Calculated properties

Compound  Space group  System  experiment  Functional  Remark  Calculated band gap [eV]
Bi2Sb2P3Cl3  Cm  -  -  DFT (r2SCAN)  -  0.00
Cd$_2$O$_7$Zn$_5$  R3m, #160  at the lattice parameters of Mg$_2$Zn$_5$O$_7$  -  DFT (PBE)  doubtful: the gap is so narrow that the bands may be crossed or inverted  0.06
C$_7$NbTa$_6$  R$\bar{3}$m, #166  P = 12 GPa  -  revTPSS  -  0.00
KO$_3$RbSn$_2$  R$\bar{3}$m, #166  -  -  HSE06@PBE  -  1.62
2H-CGe  -  -  -  hybrid DFT (HSE06)  -  3.23
GeS$_2$Sn  Cm, #8  -  -  HSE06@PBE  -  0.33
MnBi2Te4  -  sheet  -  hybrid DFT (HSE06)  -  1.47
Al$_2$Cu$_6$Nb$_3$Ti  P$\bar{3}$m1, #164  at the lattice parameters of TiNb$_3$Ru$_6$Al$_2$  -  DFT (r2SCAN)  -  0.00
Hf$_2$IrSi$_8$Ti$_5$  Pm, #6  +3.6% (010) biaxial strain, out-of-plane dimension fixed  -  r2SCAN+SOC  -  0.00
GeLi$_2$O$_3$  Cmc2$_1$, #36  -  optical gap = 6.0 eV  PBE+D3  -  3.77
Cd$_2$Sb$_2$Te$_5$  P$\bar{3}$m1, #164  -  -  hybrid DFT (HSE06)  doubtful: the step to a band edge, which was taken from another method's bands, may not hold here  0.00
Hf$_3$O$_8$Si  P$\bar{4}$3m, #215  -  -  revPBE  -  4.20
CaO$_6$Sn$_2$Sr  P4/mmm, #123  P = 12 GPa  -  HSE06@PBE  -  4.69
AlAs$_2$In  P3m1, #156  +3.6% axial strain in the [0001] direction  -  DFT (PBE)  -  0.16
SZn  P6$_3$/mmc, #194  -  SZn (cubic, F-43m): band gap = 3.68 eV (298 K)  DFT (PBEsol)  -  0.27
clausthalite (PbSe)  -  -  band gap = 0.26 eV (halite, 298 K)  DFT (PBEsol)  -  0.17